First-principles data

- ZnAl₂O₄ [No. 63]: GGA-PBEsol formation energy -2.6 eV per atom; vs experiment: ZnAl2O4 (cubic, Fd-3m): formation enthalpy = -2067 kJ/mol
- Sr4Mg4SnSb3 [Pm]: r2SCAN meta-GGA density of states within about 0.4 eV of the Fermi level 0.415 states/eV per atom
- V₁₀Ru [No. 12], under biaxial strain of -2% in the (001) plane: HSE06 hybrid DFT calculated band gap 0.0 eV
- C14 TiCr2 [P63/mmc]: PET-OMat-S (machine-learned potential) volume 13 Å³ per atom; vs experiment: volume = 14.05 Å³/atom (diffraction)
- monoclinic benzene (C₆H₆): HSE06+D3 electron effective mass 1.44 electron masses
- CdNi₃O₄ [No. 223]: CHGNet 0.3.0 (machine-learned potential) (remark: without LO-TO splitting) highest zone-center phonon 474 cm⁻¹
- AgPdAu₂In [No. 156], same cell size and shape as CoPdAu₂In: r2SCAN meta-GGA density of states within about 0.4 eV of the Fermi level 0.311 states/eV per atom
- Ag₃GeS₄ [No. 31], +2% axial strain in the [001] direction: GGA-PBEsol density of states within about 0.4 eV of the Fermi level 0.549 states/eV per atom, energy relative to the unstrained cell 1.821 meV/atom, uniaxial stress, positive in tension 1.410 GPa